Calculated properties

HSE06 run on auricupride (Cu3Au) finished: volume = 13 Å³/atom; vs experimental value: volume 13.08 Å³/atom (diffraction)
PBEsol run on In2BiSb (P2_1/m), -0.75% (100) biaxial strain finished: volume = 28 Å³/atom
MACE-MPA-0 (machine-learned potential) run on CaNi2AlIn (I-4m2) finished: volume = 19 Å³/atom
AM05 run on Sr2PtAuIn12 (I4/mmm) finished: volume = 26 Å³/atom
SevenNet-0 (machine-learned potential) run on Pt7Pb (Fm-3m), -2% (110) biaxial strain finished: volume = 16 Å³/atom
r²SCAN run on ordered Zr0.25Ti1.75N (Amm2), uniaxial [100] strain of +1.6% finished: volume = 13 Å³/atom
r²SCAN run on Zr3Sb (I-4) finished: volume = 23 Å³/atom
PBEsol run on ferroelectric lithium metatantalate finished: volume = 11 Å³/atom; vs experimental value: volume 10.56 Å³/atom (diffraction)
r²SCAN run on β′-molybdic oxide finished: volume = 13 Å³/atom; vs experimental value: volume 13.18 Å³/atom (diffraction)
SevenNet-l3i5 (machine-learned potential) run on ordered Al4.5Ga1.5N (P-3m1) finished: volume = 15 Å³/atom
HSE06 run on Ca2Rh2Zn (Immm) finished: volume = 20 Å³/atom
r2SCAN+rVV10 run on Mg2MnIBr5 (Cm), AFM, alternating (110) planes finished: volume = 28 Å³/atom
PBEsol run on Pb3ZrNb2O9 (Cm) finished: volume = 14 Å³/atom
r²SCAN run on Cs2Rb2Au2PAs (Pm) finished: volume = 34 Å³/atom
SevenNet-l3i5 (machine-learned potential) run on Ni5PdIn2 (I4/mmm) finished: volume = 14 Å³/atom
r²SCAN run on CrPt (P4/mmm), -3% uniaxial strain along [001] finished: volume = 14 Å³/atom
HSE06 run on Rb2SnPbAsBi (P3m1), P3m1-type order, 50% pairs of dissimilar atoms finished: volume = 38 Å³/atom
PET-MAD-S 1.6 (machine-learned potential) run on ordered Hf0.25Zr0.25Ti0.5PdCuGa (I-42m), at 7.5 GPa finished: volume = 14 Å³/atom
r²SCAN run on ordered Zr0.8Ti0.2Mg (P4/mmm) finished: volume = 21 Å³/atom
HSE06 run on Sr2ScNbO6 (P4/mcc) finished: volume = 13 Å³/atom
HSE06 run on ordered Sr2Ag3Al0.5Ga0.5 (Fmm2) finished: volume = 27 Å³/atom
EAM (force field) run on TiPdAu6 (C2/m), uniaxial [100] strain of +1% finished: volume = 17 Å³/atom
r2SCAN+D4 run on Ga2Te2ClBr (P1), Cm order finished: volume = 32 Å³/atom
LAK run on AgMgPS2O2 (C2) finished: volume = 19 Å³/atom
r²SCAN run on MgAl2Nb6C3 (Cm), Cm-type order, 67% pairs of dissimilar atoms finished: volume = 15 Å³/atom
PBEsol run on KAuCdSe2 (P2/c) finished: volume = 28 Å³/atom
r²SCAN run on Ti5Al2C3 MAX phase finished: volume = 13 Å³/atom
HSE06 run on α-molybdenum diboride, -1.5% (11-20) biaxial strain finished: volume = 8 Å³/atom; vs experimental value: unstrained MoB2 (P6/mmm): volume 8.36 Å³/atom (diffraction)
PBEsol run on La2FeScSe6 (Fm-3m) finished: volume = 23 Å³/atom
PBEsol run on Ta2SC (P63/mmc) finished: volume = 13 Å³/atom
MACE-MPA-0 (machine-learned potential) run on MoInO4 (Cmmm) finished: volume = 13 Å³/atom
r²SCAN run on Ti6RhCu (Cmmm) finished: volume = 16 Å³/atom